crystal, symmetry, system, theory, remark, result, measured
Mn₃Co₃Ga₂, R3m, -, r²SCAN, -, "direction-averaged CLTE at 300 K (full QHA with r2SCAN) 12.9 ×10⁻⁶ K⁻¹; proportion of the positive part of the thermal expansion coefficient α at 300 K cancelled by phonons with Grüneisen parameter γ < 0, from the r2SCAN functional 0.00 %", -
Y3Ni6Zn5, Immm, "u: 2.4, j: 0.93, double counting: fixed, bands: r2scan, kelvin: 600", "r2SCAN+DMFT at 600 K with U = 2.4 eV, J = 0.93 eV and a fixed double counting, paramagnetic", -, DMFT gap in the paramagnetic phase 0.0 eV; DMFT quasiparticle mass enhancement m*/m_b 1.02; largest PM-state long-lived site magnetic moment along one axis calculated with DMFT 0.04 μB; largest instantaneous local magnetic moment along one axis from DMFT 0.954 μB, -
RuIn₃, P4₂/mnm, -, r²SCAN, -, calculated bandgap 0.4 eV, -
YTaN₂(112) surface, Pnma, -, r²SCAN, -, E_surf 1.7 J/m2, -
Co20Al3B6, Fm-3m, -, r²SCAN, -, crystallographic density D_x 7.83 g/cm^3; decomposition energy ΔE_d (compound minus competing phases) 34 meV/atom; cohesive energy of the solid 5.11 eV atom⁻¹; total DOS at the Fermi energy 0.86 per eV per atom, -
inverse Heusler Fe₂CoSi, F4̄3m, -, r²SCAN, -, net magnetic moment μ 1.3 μB per atom, "saturation moment per atom = 1.3 μB (polycrystal, 1.8 K, SQUID magnetometry)"
Sr₄LaO(BO₃)₃, Cm, -, r²SCAN, -, formation energy per atom -3.2 eV atom⁻¹, -
V₃MoO₆, Pna2₁, -, r2SCAN+U, -, bulk modulus 176 GPa, -
CuAu-type LiBi, -, -, r2SCAN+rVV10, -, mean atomic volume 24 Å3/atom, -
Sc₃MgC₄(101) surface, Immm, -, r²SCAN, -, E_surf 1.8 J/m2, -
MnGa₄, Pnnm, -, PBEsol+DMFT at 600 K with a fixed double counting, -, magnetic-ion PDOS normalized to the total DOS at the poorer DMFT gap edge (0 when the gap is absent or determined by a wide band) 0.00 %, -
SrCaGe, Pnma, -, the Wannier-Mott model (on r2SCAN's masses and permittivity), by the Wannier-Mott model, calculated exciton binding energy included in the optical gap 0.01 eV, -
UCo5, F-43m, -, r²SCAN, -, mean atomic volume 13 Å3/atom, UCo5 (R-3m): volume = 13.32 Å³/atom (diffraction)
Na3Mg2SbS6, C2/m, -, HSE, -, calculated lowest direct bandgap 2.13 eV, -
Nd2MgZnAs2O2, P-4m2, (102) surface, r2SCAN+rVV10, -, E_surf 0.9 J/m2, -
ZrFe₄As₂, Pnnm, -, "PBEsol+DMFT at 600 K with a fixed double counting, paramagnetic", -, DMFT gap in the paramagnetic phase 0.0 eV; DMFT quasiparticle mass enhancement m*/m_b 3.40; DMFT-calculated electronic heat capacity coefficient per f.u. 165.8 mJ/(mol K²); largest instantaneous local magnetic moment along one axis from DMFT 2.22 μB; largest PM-state long-lived site magnetic moment along one axis calculated with DMFT 1.60 μB, -